Simulation summary

Compound	Symmetry	System	Theory	Remark	Result	observed
monoclinic CoPd3Si4	Pm	-	DFT-PBEsol	-	volume per atom 13.7 Å³/atom	-
TiSi2N4	R3m	-	GFN1-xTB (tight binding)	-	volume per atom 8.9 Å³/atom	-
Ga2AlP2As	P3m1	-	DFT-PBE	without LO-TO splitting	highest Γ-point phonon frequency 419 1/cm	-
tetrataenite (NiFe)	-	-	DFT-PBEsol	-	ρ_calc 8.799 g cm⁻³; ⟨d_NN⟩ 2.479 Å; length of lattice vector a 2.479 Å; unit-cell parameter c 3.517 Å; mean bond length between the Fe site and its 12 nearest neighbours 2.482 Å	a = 2.533, c = 3.582 Å (diffraction); NiFe (tetrataenite, P4/mmm): density = 8.28 g/cm³
AuTe2I	Pmma	+1.5% biaxial strain in the (010) plane	DFT-r2SCAN	-	strain energy 2.494 meV per atom; average in-plane stress (tensile positive) 0.834 GPa	-
hexagonal In2ZrN2S2	P-6m2	at a pressure of 8 GPa	DFT-PBEsol	-	volume per atom 16.7 Å³/atom	-
2H-ZnSe	-	under biaxial strain of +3% in the (0001) plane	DFT-PBE	-	strain energy 13.80 meV per atom; average in-plane stress (tensile positive) 3.222 GPa	-
rhombohedral BiGaS3	R3c	at a pressure of 0.5 GPa	DFT-PBEsol	doubtful	⟨d_NN⟩ 2.446 Å	-
L12 PtNi3	-	lattice fixed to that of PtCu3	DFT-PBEsol	-	Debye characteristic temperature from elastic data 380.5 K	-
trigonal MgZn2O3	P3m1	P3m1 ordered phase, 17% dissimilar pairs	DFT-PBEsol	-	formation energy per atom -1.90 eV per atom	-
PbSi4Ge5	R3m	-	MACE-MPA-0 (machine-learned potential)	-	formation energy per atom 0.11 eV per atom	-
tetragonal Ga3PAs2	I-4m2	-	DFT-r2SCAN	-	volume per atom 21.9 Å³/atom	-
GeSiO4	I-4m2	on the lattice of SnSiO4	DFT-HSE06	-	calculated minimum direct band gap 3.955 eV	-
t-HfO2	-	under biaxial strain of -2% in the (110) plane	CHGNet 0.3.0+D3(BJ) (machine-learned potential)	-	lowest optical phonon frequency at Γ (imaginary shown as negative) -90.42 1/cm	-
orthorhombic LiLa4CuO8	Cmmm	uniaxial strain ∥ [100]: +2.4%	DFT (LDA)	-	distance from copper to the furthest atom in its first coordination sphere 1.802 Å; mean transverse normal strain -0.676 %	-
orthorhombic BAs	Fmm2	-	rev-vdW-DF2	doubtful	b-axis length 7.574 Å	-